Simulation summary

HSE06 gives MgMoO<sub>4</sub>·H<sub>2</sub>O (space group P-1, triclinic) a calculated least direct gap of 5.81 eV.

r²SCAN predicts that AgIn<sub>5</sub>Te<sub>8</sub> (space group P-42m, tetragonal) has a lattice thermal conductivity along a at 300 K by the Boltzmann equation in r2SCAN of 2.29 W/(m K), a lattice thermal conductivity along b at 300 K by the Boltzmann equation in r2SCAN of 2.29 W/(m K), a lattice thermal conductivity along c at 300 K by the Boltzmann equation in r2SCAN of 1.20 W/(m K), a free path beyond which half of the heat is carried at 300 K by the Boltzmann equation in r2SCAN of 50.0 nm, a mean lattice thermal conductivity with one isotope of each element at 300 K by the Boltzmann equation in r2SCAN of 1.94 W/(m K) and a share of the heat-carrying phonons' scattering that is by four-phonon collisions at 300 K by the Boltzmann equation in r2SCAN of 16.6 %. As measured, it has a thermal conductivity of 1.08 W/(m K) (polycrystal, 295 K, laser flash).

r²SCAN gives the (11-3) surface of Ca2InTaO6 (space group P21/c) a surface energy of 1.39 J/m².

G0W0@r²SCAN gives beta-aluminum titanate (space group Cmcm, orthorhombic) a calculated excess of the least direct gap over the band gap by G0W0, before the exciton of 0.23 eV.

HSE06 gives CuGaSnSe<sub>4</sub> (space group I-4, tetragonal) a calculated band gap of 1.42 eV. As measured, CuGaSnSe4 (tetragonal) has a band gap of 1.42 eV.

r²SCAN with the gap of HSE06, with independent particles predicts that Tl2SnO3 (space group Pnma) has a film's extinction coefficient k at 365 nm of 0.16 and a film's refractive index n at 365 nm of 2.63.

phonons at Γ and the response to a field (r²SCAN+rVV10) predicts that Hg<sub>2</sub>CdZnS<sub>4</sub> (space group I-42m, tetragonal) has a static permittivity, as AMSET was given it of 14.9 and a polar phonon's effective energy of 21 meV.

r²SCAN+rVV10 gives NaSiS<sub>2</sub> (space group P2/m, monoclinic) an energy of formation of -1.00 eV per atom.

r²SCAN+rVV10 gives a (3 1 -1)-oriented surface of LaNb<sub>3</sub>O<sub>9</sub> (space group C2/m, monoclinic) an ionization potential of 6.41 eV.

r²SCAN with the gap of HSE06, with independent particles predicts that CrTiTaO<sub>6</sub> (space group P4<sub>2</sub>nm, tetragonal) (gap: HSE06, wavelength: 285, period: 78, width: 23, height: 117) has a film's refractive index n at 285 nm of 2.68 and a film's extinction coefficient k at 285 nm of 0.50.

r²SCAN+DMFT at 600 K with a fixed double counting, paramagnetic, with an assumed rate for phonons gives HoTiFe<sub>8</sub>Co<sub>3</sub> (space group Imm2, orthorhombic) a resistivity at 600 K by DMFT of 92 μΩ cm.

HSE06 gives wurtzite LaN (space group P63mc) a calculated least direct gap of 2.34 eV.

r²SCAN predicts that Sc<sub>3</sub>Mo<sub>4</sub> (space group R-3m, rhombohedral) has a density of 6.74 g/cm³, an energy above competing phases of 165 meV/atom and a states at Fermi level of 1.02 per eV per atom.

r²SCAN+rVV10 predicts that Zn4SeS3 (space group R3m) has a volume of 20.1 Å³ per atom.

G0W0 with spin-orbit coupling predicts that SrHfN<sub>2</sub> (space group P4/nmm, tetragonal) has a calculated band gap of 2.79 eV.

r²SCAN gives BaBe<sub>2</sub>N<sub>2</sub> (space group I4/mcm, tetragonal) a calculated band gap of 1.59 eV.